DFT results

With r2SCAN+rVV10 shifted to the HSE06 gap, we obtain for PbAcO2I [P21/m] a n∞ of 2.09, an ε∞ of 4.38, an index of refraction n for 589 nm light of 2.16, a birefringence Δn at long wavelengths of 0.031, a double refraction for 589 nm light of 0.035 and a V-number of 23.

Calculations on MgGaTiO₄ [P4₁22, tetragonal] with r2SCAN+U shifted to the HSE06 gap yield a n∞ of 1.95, an ε∞ of 3.79, an index of refraction n for 589 nm light of 2.00, a birefringence Δn at long wavelengths of 0.004, a double refraction for 589 nm light of 0.000 and a direct absorption onset at α = 1 μm⁻¹ of 2.71 eV.

With r2SCAN+rVV10 shifted to the HSE06 gap, we obtain for K2MnHf2Te6 [C2/m] a n∞ of 2.98, an ε∞ of 8.91, an index of refraction n for 589 nm light of 2.74, a birefringence Δn at long wavelengths of 0.600, a double refraction for 589 nm light of 0.236 and a direct absorption onset at α = 1 μm⁻¹ of 1.43 eV.

Calculations on CsCeCl₅ [C2/c, monoclinic] with r2SCAN+rVV10 shifted to the HSE06 gap yield a n∞ of 1.84, an ε∞ of 3.39, an index of refraction n for 589 nm light of 1.93, a birefringence Δn at long wavelengths of 0.144, a double refraction for 589 nm light of 0.182 and a V-number of 10.

With r2SCAN shifted to the HSE06 gap with spin–orbit coupling, we obtain for rock-salt strontium polonide a n∞ of 2.60, an ε∞ of 6.78, an index of refraction n for 589 nm light of 3.15, a direct absorption onset at α = 1 μm⁻¹ of 1.76 eV, a computed onset–gap separation (E_onset − E_gap) of 0.31 eV and a direct absorption onset at α = 10 μm⁻¹ of 2.31 eV.

With r2SCAN+rVV10 shifted to the HSE06 gap, we obtain for AgS₃Br [P-1, triclinic] a n∞ of 2.21, an ε∞ of 4.89, an index of refraction n for 589 nm light of 2.33, a birefringence Δn at long wavelengths of 0.434, a double refraction for 589 nm light of 0.527 and a direct absorption onset at α = 1 μm⁻¹ of 2.95 eV.

With r2SCAN+rVV10 shifted to the HSE06 gap, we obtain for C₁₄H₁₇N₃ [P-1, triclinic] a n∞ of 1.76, an ε∞ of 3.11, an index of refraction n for 589 nm light of 1.84, a birefringence Δn at long wavelengths of 0.439, a double refraction for 589 nm light of 0.577 and a V-number of 11.

Calculations on AgRe₂O₈ [P-1, triclinic] with r2SCAN+rVV10 shifted to the HSE06 gap yield a n∞ of 2.02, an ε∞ of 4.10, an index of refraction n for 589 nm light of 2.13, a birefringence Δn at long wavelengths of 0.121, a double refraction for 589 nm light of 0.171 and a direct absorption onset at α = 1 μm⁻¹ of 2.40 eV.

Calculations on Rb₂AuTaS₄ [Fddd, orthorhombic] with r2SCAN+rVV10 shifted to the HSE06 gap yield a n∞ of 2.22, an ε∞ of 4.94, an index of refraction n for 589 nm light of 2.37, a birefringence Δn at long wavelengths of 0.151, a double refraction for 589 nm light of 0.161 and a V-number of 9.4.

With r2SCAN+rVV10 shifted to the HSE06 gap, we obtain for Na₂GaAlSe₄ [I-4, tetragonal] a n∞ of 2.21, an ε∞ of 4.90, an index of refraction n for 589 nm light of 2.33, a birefringence Δn at long wavelengths of 0.068, a double refraction for 589 nm light of 0.063 and a V-number of 14.

With r2SCAN shifted to the HSE06 gap, we obtain for Cs2PdCl2F4 [I4/mmm] a n∞ of 1.80, an ε∞ of 3.23, an index of refraction n for 589 nm light of 1.87, a birefringence Δn at long wavelengths of 0.297, a double refraction for 589 nm light of 0.396 and a V-number of 13.

With r2SCAN+rVV10 shifted to the HSE06 gap, we obtain for C₁₉H₁₅FO₂ [P-1, triclinic] a n∞ of 1.81, an ε∞ of 3.29, an index of refraction n for 589 nm light of 1.88, a birefringence Δn at long wavelengths of 0.270, a double refraction for 589 nm light of 0.311 and a V-number of 15.

Calculations on Tl₂HgPuCl₆ [R3, rhombohedral] with r2SCAN+rVV10 shifted to the HSE06 gap yield a n∞ of 1.94, an ε∞ of 3.78, an index of refraction n for 589 nm light of 2.05, a birefringence Δn at long wavelengths of 0.110, a double refraction for 589 nm light of 0.171 and a direct absorption onset at α = 1 μm⁻¹ of 1.73 eV.

With r2SCAN shifted to the HSE06 gap, we obtain for ZnC4O4·2H2O [C2/c] a n∞ of 1.69, an ε∞ of 2.84, an index of refraction n for 589 nm light of 1.72, a birefringence Δn at long wavelengths of 0.340, a double refraction for 589 nm light of 0.376 and a V-number of 32.

With r2SCAN shifted to the HSE06 gap, we obtain for Na3Mg(CO3)2Cl [Fd-3] a n∞ of 1.53, an ε∞ of 2.34, an index of refraction n for 589 nm light of 1.54, a V-number of 63, a direct absorption onset at α = 1 μm⁻¹ of 7.08 eV and a computed onset–gap separation (E_onset − E_gap) of 1.03 eV. Experiment gives it a refractive index of 1.514 (at 589 nm).

Calculations on KBiHg₂F₈ [Pmmm, orthorhombic] with r2SCAN shifted to the HSE06 gap yield a n∞ of 1.72, an ε∞ of 2.95, an index of refraction n for 589 nm light of 1.75, a birefringence Δn at long wavelengths of 0.025, a double refraction for 589 nm light of 0.029 and a V-number of 31.

With r2SCAN+U shifted to the HSE06 gap, we obtain for potassium trifluoromanganate (KMnF₃) [Imma, orthorhombic] a n∞ of 1.47, an ε∞ of 2.17, an index of refraction n for 589 nm light of 1.48, a birefringence Δn at long wavelengths of 0.002, a double refraction for 589 nm light of 0.003 and a V-number of 75. Experimentally, KMnF3 (cubic perovskite, Pm-3m) has an electronic permittivity of 2.1. Experimentally, KMnF3 (cubic, Pm-3m) has a refractive index of 1.4464 (at 605 nm, 298 K).

Calculations on TaNbO5 [Cc] with r2SCAN shifted to the HSE06 gap yield a n∞ of 2.18, an ε∞ of 4.74, an index of refraction n for 589 nm light of 2.24, a birefringence Δn at long wavelengths of 0.184, a double refraction for 589 nm light of 0.209 and a V-number of 25.

With r2SCAN+U+rVV10 shifted to the HSE06 gap, we obtain for C₆H₁₂CaMnO₁₂ [C2/c, monoclinic] a n∞ of 1.59, an ε∞ of 2.53, an index of refraction n for 589 nm light of 1.61, a birefringence Δn at long wavelengths of 0.163, a double refraction for 589 nm light of 0.173 and a V-number of 57.

With r2SCAN+rVV10 shifted to the HSE06 gap, we obtain for PdRe₂O₈ [P-3, trigonal] a n∞ of 2.04, an ε∞ of 4.17, an index of refraction n for 589 nm light of 2.11, a birefringence Δn at long wavelengths of 0.012, a double refraction for 589 nm light of 0.031 and a V-number of 19.

With r2SCAN+U+rVV10 shifted to the HSE06 gap, we obtain for Fr₂MoCl₆ [Fm-3m, cubic] a n∞ of 1.92, an ε∞ of 3.69, an index of refraction n for 589 nm light of 1.98, a direct absorption onset at α = 1 μm⁻¹ of 1.66 eV, a computed onset–gap separation (E_onset − E_gap) of 0.13 eV and a direct absorption onset at α = 10 μm⁻¹ of 3.02 eV.

With r2SCAN+rVV10 shifted to the HSE06 gap, we obtain for CsAgCeBr6 [P-31c] a n∞ of 1.89, an ε∞ of 3.59, an index of refraction n for 589 nm light of 2.81, a birefringence Δn at long wavelengths of 0.099, a double refraction for 589 nm light of 0.971 and a direct absorption onset at α = 1 μm⁻¹ of 2.01 eV.

With r2SCAN+rVV10 shifted to the HSE06 gap, we obtain for C₁₅H₂₆O₃S [P1, triclinic] a n∞ of 1.63, an ε∞ of 2.67, an index of refraction n for 589 nm light of 1.65, a birefringence Δn at long wavelengths of 0.041, a double refraction for 589 nm light of 0.045 and a V-number of 60.

With r2SCAN+U shifted to the HSE06 gap, we obtain for CaCrP₂O₇ [P-1, triclinic] a n∞ of 1.65, an ε∞ of 2.73, an index of refraction n for 589 nm light of 1.66, a birefringence Δn at long wavelengths of 0.029, a double refraction for 589 nm light of 0.030 and a V-number of 69.